## thortveitite-type In2Ge2O7 (No. 12), under 15 GPa pressure
PET-OMAD-S (machine-learned potential) results
cell volume per atom: 11.7 Å^3/atom
expt.: In2Ge2O7 (C2/m) at ambient pressure: volume 12.54 Å³/atom (diffraction)

## In4AlP5 (No. 160), biaxially strained by -2% in the (0001) plane
PET-OMat-S (machine-learned potential) results
cell volume per atom: 24.5 Å^3/atom

## TiPtS4 (No. 10)
r²SCAN results
remark: doubtful
electron band mass: 0.46 m₀

## SnCdS2 (No. 99)
AM05 results
remark: doubtful
density of states N(E) averaged over approximately EF ± 0.2 eV: 0.132 states/eV per atom

## SnO2 (P42/nmc)
PET-MAD-S 1.6+D3(BJ) (machine-learned potential) results
remark: doubtful: the cell is unstable against strain in DFT
elastic tensor component C11: 295.8 GPa
elastic tensor component C12: 281.6 GPa
elastic tensor component C13: 79.42 GPa
elastic tensor component C33: 215.6 GPa
elastic tensor component C44: -37.00 GPa

## AuInCr4Se8 (No. 216)
MACE-MPA-0 (machine-learned potential) results
bulk elastic modulus: 65 GPa

## Zr2NbN3 (P-3m1), +1.2% biaxial strain in the (11-20) plane
PET-OMAD-S (machine-learned potential) results
E_strain: 4.542 meV per atom
mean in-plane stress (negative in compression): 5.301 GPa

## TiSiTe, 2D form, using the ZrSiTe cell parameters
r²SCAN results
density of states N(E) averaged over approximately EF ± 0.2 eV: 0.356 states/eV per atom

## Hf8C3N3 (No. 12), C2/m site ordering, fraction of unlike pairs = 33%
r²SCAN results
density of states N(E) averaged over approximately EF ± 0.4 eV: 0.424 states/eV per atom

## Ca2HfO4 (No. 55)
SCAN results
computed minimum vertical band gap: 4.301 eV

## SnZnO2 (No. 36)
rev-vdW-DF2 results
hole effective mass mh* harmonically averaged over directions: 0.645 m₀

## CoPt2Ni9 (P4/mmm)
EAM (force field) results
bulk elastic modulus: 200 GPa